Computed values

B27-TiB, oxygen on the boron site, substituted fraction x = 1/16 by r2SCAN → lattice parameter a 6.058 Å, cell parameter along the b axis 3.057 Å, c 4.600 Å, mean distance between the dopant and its 2 nearest neighbours 2.011 Å, relative change in volume per atom 0.490 %
RhGa in P213 by r2SCAN → lattice parameter a 4.822 Å, calculated density 10.23 g cm⁻³, average distance from each atom to its closest neighbor 2.516 Å, average nearest-neighbor distance around Ga (CN = 13) 2.770 Å
CrIr₃ in Pm3̄m, niobium on the chromium site, substituted fraction x = 1/8 by r2SCAN → lattice parameter a 3.819 Å, mean distance between the dopant and its 12 nearest neighbours 2.730 Å, relative change in volume per atom 1.044 %
2H-AgNiO₂ in P6₃/mmc, cobalt on the silver site, substituted fraction x = 1/8 by r2SCAN → lattice parameter a 2.923 Å, c 12.14 Å, mean distance between the dopant and its 2 nearest neighbours 1.776 Å, relative change in volume per atom -0.685 %
Ti₃Nb₂Ru₅ in P4/mmm by r2SCAN → lattice parameter a 3.086 Å, c 15.67 Å, calculated density 9.290 g cm⁻³, average distance from each atom to its closest neighbor 2.667 Å, shortest interatomic contact 2.647 Å
Ca₃As₂P in P6̄2m, scandium on the calcium site (site 2 of 2), substituted fraction x = 1/18 by r2SCAN → lattice parameter a 7.711 Å, c 5.858 Å, mean distance between the dopant and its 6 nearest neighbours 2.819 Å, relative change in volume per atom -1.608 %
YPd₈Ga₄ in C2/m by r2SCAN → lattice parameter a 10.26 Å, cell parameter along the b axis 8.783 Å, c 5.304 Å
Mg2Cu3Ga in P63/mmc by r2SCAN → lattice parameter a 5.038 Å, c 7.919 Å
Ge₄Se₃Te in Pm by r²SCAN+rVV10 → lattice parameter a 4.586 Å, cell parameter along the b axis 3.889 Å, c 11.15 Å
Ca₂Pt₃AuGe₄ in C222, indium on the germanium site (site 1 of 3), substituted fraction x = 1/12 by r2SCAN → lattice parameter a 6.193 Å, cell parameter along the b axis 6.172 Å, c 10.17 Å, mean distance between the dopant and its 4 nearest neighbours 2.661 Å, relative change in volume per atom 1.290 %
InAlSb2 in P3m1 by r2SCAN → lattice parameter a 4.485 Å, c 7.406 Å, calculated density 4.959 g cm⁻³, average distance from each atom to its closest neighbor 2.719 Å, average nearest-neighbor distance around Al (CN = 4) 2.711 Å
Hf₂Ti₃N₄ in P3̄m1, manganese on the titanium site (3-fold site), substituted fraction x = 1/12 by r2SCAN → lattice parameter a 3.096 Å, c 12.40 Å, mean distance between the dopant and its 3 nearest neighbours 2.183 Å, relative change in volume per atom -0.246 %
chalcopyrite AgAlTe₂ by HSE06 → lattice parameter a 6.387 Å, c 12.09 Å; vs experiment: a = 6.296, c = 11.83 Å (chalcopyrite)
Ti4MoIr3 in I4/mmm by r2SCAN → lattice parameter a 4.404 Å, c 12.32 Å, calculated density 12.02 g cm⁻³, average distance from each atom to its closest neighbor 2.678 Å, shortest interatomic contact 2.676 Å
m-HfO₂ by HSE06 → lattice parameter a 5.127 Å, cell parameter along the b axis 5.175 Å, c 5.301 Å, calculated density 10.08 g cm⁻³, average distance from each atom to its closest neighbor 2.075 Å, angle β between the conventional lattice vectors a and c 99.56 degrees; vs experiment: a = 5.116, b = 5.172, c = 5.295 Å (on the paper's own axes), density = 10.108 g/cm³ (monoclinic, baddeleyite type, 298 K, X-ray density)
Hf₃PtCu₂Zn₃ in P31m by r2SCAN → lattice parameter a 6.842 Å, c 3.595 Å
BaSr₃Zr₄O₁₂ in Pm by r2SCAN → lattice parameter a 5.841 Å, cell parameter along the b axis 8.257 Å, c 5.862 Å
delafossite PtCoO₂, gallium on the platinum site, substituted fraction x = 1/7 by r2SCAN → lattice parameter a 2.814 Å, c 17.86 Å, mean distance between the dopant and its 2 nearest neighbours 2.021 Å, relative change in volume per atom -0.153 %
CrAlF₆ in R3̄ by r2SCAN → lattice parameter a 4.909 Å, c 12.88 Å
LiBaP in P6̄m2, scandium on the barium site, substituted fraction x = 1/8 by r2SCAN → lattice parameter a 4.360 Å, c 4.415 Å, mean distance between the dopant and its 12 nearest neighbours 3.220 Å, relative change in volume per atom -4.729 %
Ga₂Al₂AsSb₃ in Pmm2 by r2SCAN → lattice parameter a 4.277 Å, cell parameter along the b axis 8.544 Å, c 6.018 Å
Cr₅B₆ in Cmmm, iron on the chromium site (site 2 of 3), substituted fraction x = 1/20 by PBEsol → lattice parameter a 2.913 Å, cell parameter along the b axis 20.67 Å, c 2.885 Å, mean distance between the dopant and its 7 nearest neighbours 2.128 Å, relative change in volume per atom -0.096 %
Ba₂Mg₄Sn₃Bi in P4̄m2 by r2SCAN → lattice parameter a 5.012 Å, c 11.94 Å
RbLiZnO₂ in I4̄m2 by HSE06 → lattice parameter a 3.500 Å, c 11.58 Å, calculated density 4.441 g cm⁻³, average distance from each atom to its closest neighbor 2.221 Å, shortest interatomic contact 1.987 Å
scheelite-type LuVO₄ in I4₁/a, lanthanum on the vanadium site, x_La = 12.5% by r2SCAN → lattice parameter a 5.063 Å, c 11.01 Å, mean distance between the dopant and its 4 nearest neighbours 2.208 Å, relative change in volume per atom 3.945 %
MgAgF₄ in P2₁/c by r2SCAN → lattice parameter a 5.490 Å, cell parameter along the b axis 4.935 Å, c 5.518 Å
SrW₂O₆ in C2/m by HSE06 → lattice parameter a 5.075 Å, cell parameter along the b axis 8.804 Å, c 5.649 Å
TeAsI in C2/m by r²SCAN+D3(BJ) → lattice parameter a 13.78 Å, cell parameter along the b axis 4.059 Å, c 9.112 Å
SrNi2Zn3 in P6/mmm by r2SCAN → lattice parameter a 5.432 Å, c 3.848 Å, calculated density 6.775 g cm⁻³, average distance from each atom to its closest neighbor 2.591 Å, average nearest-neighbor distance around Zn (CN = 8) 2.599 Å
low-pressure Mg₃BN₃, antimony on the boron site, substituted fraction x = 1/6 by r2SCAN → lattice parameter a 3.571 Å, c 16.19 Å, mean distance between the dopant and its 2 nearest neighbours 1.957 Å, relative change in volume per atom 3.123 %
La₅Ir₂Zn₅ in C2/m by r2SCAN → lattice parameter a 15.79 Å, cell parameter along the b axis 4.445 Å, c 11.40 Å, calculated density 7.820 g cm⁻³, average distance from each atom to its closest neighbor 2.766 Å, angle β between the conventional lattice vectors a and c 131.7 degrees
Ca₂Pd₃AgAs₄ in P4̄m2 by r2SCAN → lattice parameter a 4.322 Å, c 10.48 Å